How well do first-principles methods describe Cs6GaSb3 (P21/m)?

Volume: calculated: r2SCAN+rVV10 43.28 Å³/atom; DFT-PBE 46.97 Å³/atom; DFT-r2SCAN 45.2 Å³/atom; HSE06+D3 41.07 Å³/atom; DFT-HSE06 45.84 Å³/atom | lab: 44.01 Å³/atom (diffraction)